Computed values

formula  symmetry  functional  result  experimental value
2H-WSe2  P63/mmc, #194  rVV10  density 8.849 g/cm³; mean distance to the nearest neighbour 2.574 Å; lattice constant a 3.352 Å; lattice constant c 13.19 Å; mean distance from the Se site to its 3 nearest neighbours 2.574 Å  density = 9 g/cm³ (hexagonal), a = 3.282, c = 12.96 Å (2H hexagonal, quoted from earlier work)
LaRu2As2  I4/mmm, #139  optB88-vdW  calculated band gap 0.0 eV  band gap = 0 eV (a metal, no gap)